Calculated properties

Cd$_5$ZnSe$_4$Te$_2$ in P3m1, trigonal was studied in r²SCAN, where its directionally averaged hole effective mass (harmonic mean) equals 0.278 m_0.
NbMnRu$_2$ in P4/mmm, tetragonal was studied in HSE, where its heat of formation equals -0.39 eV/atom.
Within revTPSS, Pd2In3 in P-3m1 is found to have a mean density of states in a window of roughly ±0.2 eV centred on E$_F$ of 0.300 states/eV per atom.
Within SOGGA11-X, Ca$_2$Pb$_3$O$_8$ in C2/m, monoclinic (P = 15 GPa) is found to have a computed electronic band gap of 4.77 eV.
MgHg$_5$Se$_4$Te$_2$ in P3m1, trigonal was studied in PET-OMat-S (machine-learned potential), where its lowest optical phonon frequency at Γ (imaginary shown as negative) equals 13.61 1/cm.
HgBr in I4/mmm, tetragonal was studied in GLLB-SC, where its computed electronic band gap equals 3.46 eV.
In experiments on unstrained Au (Fm-3m), the volume is 16.88 Å³/atom (293 K, diffraction). fcc Au (-0.75% uniaxial strain parallel to [111]) was studied in WC (remark: doubtful: the k-mesh, or the interpolation on it, may be too coarse), where its volume per atom equals 17.3 Å³ per atom.
Within SevenNet-0 (machine-learned potential), NaRhS$_2$ in P$\bar{3}$m1, trigonal is found to have a Hill-averaged shear modulus G$_H$ of 22.08 GPa, a Hill-averaged Young's modulus of 59.44 GPa, an elastic stiffness coefficient c$_{11}$ of 108.3 GPa, an elastic stiffness coefficient c$_{12}$ of 60.72 GPa, an elastic stiffness coefficient c$_{13}$ of 38.65 GPa and an elastic stiffness coefficient c$_{33}$ of 92.91 GPa.
Within SCAN, Ir$_7$Cd in Fm$\bar{3}$m, cubic is found to have a volume per atom of 14.2 Å³ per atom.
Within HSE, Y$_2$In$_2$AlN$_5$ in R$\bar{3}$m, rhombohedral is found to have a heat of formation of -0.77 eV/atom.
RbICl in P1, triclinic (at the lattice parameters of KICl) was studied in HSE, where its computed electronic band gap equals 2.88 eV.
Within r²SCAN+rVV10, Sc$_4$S$_3$ in R$\bar{3}$m, rhombohedral is found to have a lowest optical phonon frequency at Γ (imaginary shown as negative) of 97.15 1/cm.
CsAlSi in P6$_3$/mmc, hexagonal was studied in vdW-DF, where its heat of formation equals -0.23 eV/atom.
Within M06-2X, InGaAl2Sb2As2 in Cm, No. 8 (+3.6% [010] uniaxial strain) is found to have a computed electronic band gap of 3.25 eV.
In the lab, AuIn (phase not stated) shows a band gap of 0 eV (a metal, no gap). Within HSE, AuIn in I41/amd is found to have a computed electronic band gap of 0.00 eV.
Ti$_5$Zn in P4/mmm, tetragonal was studied in vdW-DF-cx (remark: doubtful: it includes the strain energy of another functional's geometry), where its heat of formation equals -0.05 eV/atom.
Within DFT-LDA, Si$_5$C in Imm2, orthorhombic is found to have a heat of formation of 0.13 eV/atom.
Within r²SCAN, SnHgS$_2$ in R3m, rhombohedral is found to have a theoretical density of 5.991 g/cm3, a mean nearest-neighbor separation of 2.612 angstrom, an a of 4.060 angstrom, a cell length c of 22.34 angstrom and an average of the 5 shortest interatomic distances from the Sn site of 2.979 angstrom.
MgHg$_4$Se$_4$Te in I$\bar{4}$m2, tetragonal (biaxial ε$_∥$ = +2.4%, (001) plane) was studied in GGA-PBEsol, where its E(ε) − E(0) equals 3.942 meV per atom and its mean biaxial stress (tension positive) equals 0.884 GPa.
Within mBEEF, Be$_2$Ge$_2$P$_3$Sb in C2, monoclinic is found to have an average electron effective mass of 0.38 m_0.
BaCaZn2Al2 in P-3m1 was studied in GGA-PBEsol, where its elastic stiffness coefficient c$_{33}$ equals 69.85 GPa, its elastic stiffness coefficient c$_{44}$ equals 23.14 GPa, its Poisson's ratio (Voigt–Reuss–Hill average) equals 0.217, its isotropic aggregate V$_P$ equals 4.581 km/s, its v$_t$ (polycrystal) equals 2.755 km/s and its Debye temperature from elastic constants equals 312.9 K.
MgZn$_4$SeTe$_4$ in Imm2, orthorhombic was studied in GGA-PBEsol, where its heat of formation equals -0.51 eV/atom.
Cs$_2$NaInBr$_6$ in Fm$\bar{3}$m, cubic was studied in r²SCAN+D3(BJ)-ATM, where its lowest optical phonon frequency at Γ (imaginary shown as negative) equals 10.33 1/cm, its average high-frequency dielectric constant equals 3.137, its n$_∞$ (orientational average) equals 1.771 and its birefringence (n$_e$ − n$_o$) equals 0.000.
Ti2CoAl8 in P4/mmm (on the lattice of Zr2CoAl8) was studied in HSE, where its computed electronic band gap equals 0.00 eV.